Calculated properties

- trigonal LaFe2TiO6 [P3m1]: DFT (PBE) formation enthalpy -2.00 eV/atom
- Ta2V3CN4 [I4/mmm]: PET-MAD-S 1.6 (machine-learned potential) formation enthalpy -1.02 eV/atom
- Nb2RuPt [P4/mmm]: MACE-MPA-0 (machine-learned potential) formation enthalpy -0.37 eV/atom
- tetragonal Sn2CdZnO4 [P4/mmm]: SevenNet-l3i5 (machine-learned potential) formation enthalpy -0.90 eV/atom
- tetragonal CsRbPb2I6 [P4/mmm]: DFT (PBE) (remark: doubtful: it includes the strain energy of another functional's geometry) formation enthalpy -1.10 eV/atom
- rhombohedral Li2TaSbO6 [R3]: MACE-MPA-0 (machine-learned potential) formation enthalpy -2.34 eV/atom
- monoclinic CoNi7Si3Ge [Pm]: DFT-LDA (remark: doubtful: it includes the strain energy of another functional's geometry) formation enthalpy -0.56 eV/atom
- monoclinic InGa7P5As3 [Cm]: PET-OMAD-S (machine-learned potential) formation enthalpy -0.34 eV/atom
- Ca2ZnAs2 [I4/mmm]: PET-OMAD-S (machine-learned potential) formation enthalpy -0.81 eV/atom
- trigonal KLiSO [P3m1]: SevenNet-0 (machine-learned potential) formation enthalpy -0.99 eV/atom
- trigonal In3NPAs [P3m1]: PET-OMAD-S (machine-learned potential) formation enthalpy 0.04 eV/atom
- monoclinic Ir2PtNiSi4 [Pm]: DFT (PBE) formation enthalpy -0.64 eV/atom
- monoclinic Sc5In2N7 [C2/m], ordered C2/m structure with 38% unlike-atom pairs: DFT (r2SCAN) formation enthalpy -1.52 eV/atom
- SrHfO3 [P4/mbm]: SevenNet-l3i5 (machine-learned potential) formation enthalpy -3.39 eV/atom; vs expt.: SrHfO3 (Pnma): formation enthalpy -3.697 eV/atom (298 K, Kubaschewski's thermochemical tables)
- monoclinic W3ReSe2Te6 [Pm]: PET-MAD-S 1.6 (machine-learned potential) (remark: doubtful: it includes the strain energy of another functional's geometry) formation enthalpy -0.19 eV/atom
- Ga2AlBP4 [Pmm2]: rVV10 formation enthalpy 0.13 eV/atom
- trigonal ZrCSi2Te8 [P3m1]: PET-OMAD-S (machine-learned potential) (remark: doubtful: it includes the strain energy of another functional's geometry) formation enthalpy 0.60 eV/atom
- rhombohedral In4PAsSb2 [R3m]: DFT (r2SCAN) (remark: doubtful: it includes the strain energy of another functional's geometry) formation enthalpy -0.27 eV/atom
- trigonal ordered AlSe0.625S0.375 [P3m1]: PBE+D3 (remark: doubtful: it includes the strain energy of another functional's geometry) formation enthalpy -0.82 eV/atom
- monoclinic HgZn6O7 [C2/m]: DFT (r2SCAN) (remark: doubtful: it includes the strain energy of another functional's geometry) formation enthalpy -1.30 eV/atom
- trigonal Al8Te4Se3S [P3m1]: PBE+D3(BJ) formation enthalpy -0.46 eV/atom
- tetragonal SrCaRu2O6 [P4/mmm]: SevenNet-l3i5 (machine-learned potential) formation enthalpy -1.69 eV/atom
- monoclinic Ca2CdCrO5 [Cc]: PBE+U formation enthalpy -2.36 eV/atom
- hexagonal Na2WSe4 [P-62m]: DFT (PBE) formation enthalpy -0.54 eV/atom
- cubic perovskite CaNbO3 [Pm-3m]: MACE-MPA-0 (machine-learned potential) formation enthalpy -2.80 eV/atom
- monoclinic BiNbI8 [C2/m]: DFT-LDA (remark: doubtful: it includes the strain energy of another functional's geometry) formation enthalpy -0.76 eV/atom
- Sn2ZrTe4Se2, sheet: DFT-LDA (remark: doubtful: it includes the strain energy of another functional's geometry) formation enthalpy -0.33 eV/atom
- monoclinic WPtSe4 [P2/m]: PET-OMat-S (machine-learned potential) (remark: doubtful: it includes the strain energy of another functional's geometry) formation enthalpy -0.19 eV/atom
- trigonal ScInAlN3 [P3m1]: DFT (PBE) formation enthalpy -0.83 eV/atom
- tetragonal LuYAl2O6 [P4/mmm]: DFT (PBEsol) formation enthalpy -3.31 eV/atom
- tetragonal ordered Ge0.2Si0.8C [I-4m2]: DFT (PBE) formation enthalpy -0.13 eV/atom
- monoclinic LaAgSTe [P21/c]: DFT-LDA formation enthalpy -1.34 eV/atom